Calculated properties

When rhombohedral lanthanum iron oxide (external pressure of 2 GPa) is calculated with PBEsol, the directionally averaged hole effective mass (harmonic mean) is 0.504 mₑ and the maximum local spin moment is 3.638 μ_B. When LaFeO3 (orthorhombic perovskite, Pnma) at ambient pressure is measured, the ordered moment is 4.6 μB (for Fe). When cubic Li3Bi (Fm-3m) is calculated with PBE, the calculated E$_{gap}$ is 0.4 eV. As measured, it has a band gap of 0.7 eV (thermal gap). When Ni$_2$NbSc (Pm) (under uniaxial strain of +1.2% in the [100] direction) is calculated with PBEsol, the a-axis lattice constant is 3.026 Å, the lattice parameter b is 4.078 Å, the c-axis lattice parameter is 5.024 Å, the volumetric mass density is 7.161 g/cm3, the mean NN distance is 2.588 Å and the minimum first-shell coordination distance d$_{min}$ of Sc is 2.588 Å. When TaAl2 (Fm-3m) is calculated with PBE, the V/N is 20 Å^3/atom. We ran EAM (force field) on AlPtMo$_6$ (Pm$\bar{3}$) ((110) in-plane biaxial strain of -0.8%) and found that its strain energy E$_s$ is 2.461 meV per atom and its direction-averaged in-plane stress σ$_{ip}$ (positive for tension) is -3.047 GPa. When Ni$_5$PtFeMn (P4/mmm) is calculated with vdW-DF-cx, the calculated E$_{gap}$ is 0.0 eV. We ran WC on Fe6CoPdNi2 (P4mm) (remark: doubtful: it includes the strain energy of another functional's geometry) and found that its E$_{form}$ is 0.0 eV/atom. When LuOBiS$_2$ (P4/nmm) (with the lattice vectors of LaOBiS$_2$) is calculated with PBE+D3(BJ), the mean NN distance is 2.490 Å and the average of the 4 shortest interatomic distances from the Lu site is 2.260 Å.